Computed values

| Crystal | Space group | System | Theory | Remark | Result | experiment |
|---|---|---|---|---|---|---|
| Ti8Rh | I4/mmm | - | r2SCAN meta-GGA | - | density of states within about 0.2 eV of the Fermi level 1.682 states/eV per atom | - |
| CoSnCl6 | R-3 | - | MN15 | - | computed band gap 5.10 eV | - |
| TiW2NiSi4 | Pm | +1.2% uniaxial strain along [010] | HSE06 hybrid DFT | - | volume 13.6 Å³/atom | - |
| Sr2HfTiO6 | P4/mmm | pressurized to 7.5 GPa | GW (G0W0 from r2SCAN) | - | onset of strong absorption (10 per μm) 5.101 eV; reflectance at 589 nm 12.17 %; refractive index at 589 nm 2.071; extinction coefficient at 589 nm 0.000; refractive index at 193 nm 2.038; extinction coefficient at 193 nm 1.113 | - |
| In2S2Te | Immm | on the lattice of Sc2S2Te | WC | - | density of states within about 0.2 eV of the Fermi level 0.454 states/eV per atom | - |
| Ba2Pd6SiAs | R-3m | - | r2SCAN meta-GGA | - | elastic constant C33 130.4 GPa; elastic constant C44 21.44 GPa; Poisson's ratio (Hill average) 0.376; longitudinal speed of sound in a polycrystal 4.028 km/s; transverse speed of sound in a polycrystal 1.797 km/s; elastic Debye temperature 217.6 K | - |
| body-centered cubic Si | Im-3m | - | HSE06 hybrid DFT | - | volume 14.3 Å³/atom | Si (Fd-3m): volume = 20.02 Å³/atom (diffraction) |
| Sn2SeTe | Pmn21 | +1.6% uniaxial strain along [100] | r2SCAN meta-GGA | - | hole mass (harmonic mean over directions) 0.194 m_e | - |
| CoPt5 | Cmmm | - | WC | doubtful: it includes the strain energy of another functional's geometry | formation energy -0.05 eV/atom | - |
| KScBi2O6 | R3 | - | GGA-PBEsol | - | elastic constant C13 70.78 GPa; elastic constant C33 128.3 GPa; elastic constant C44 46.31 GPa; Poisson's ratio (Hill average) 0.319; longitudinal speed of sound in a polycrystal 4.995 km/s; transverse speed of sound in a polycrystal 2.573 km/s | - |
| FeAs3O7 | C222_1 | - | HSE06 hybrid DFT | not the ground state | largest spin moment on one atom 1.157 μB | - |
| AgZnGaSe3 | Cm | - | r2SCAN+D3(BJ)-ATM | - | computed band gap 0.58 eV | - |
| MnAl6Ge2 | P-62m | in the MnAl6Sn2 lattice | PBEsol+DMFT | - | computed band gap 0.00 eV | - |
| Na2ScSbSe4 | P2/m | - | GGA-PBEsol | - | lowest optical phonon at the zone centre (negative if imaginary) 63.03 cm⁻¹ | - |
| NbMoTe4 | Amm2 | - | HSE06 hybrid DFT | - | computed band gap 0.00 eV | - |
| Ti2SnN | P6_3/mmc | - | N12 | - | volume 14.1 Å³/atom | - |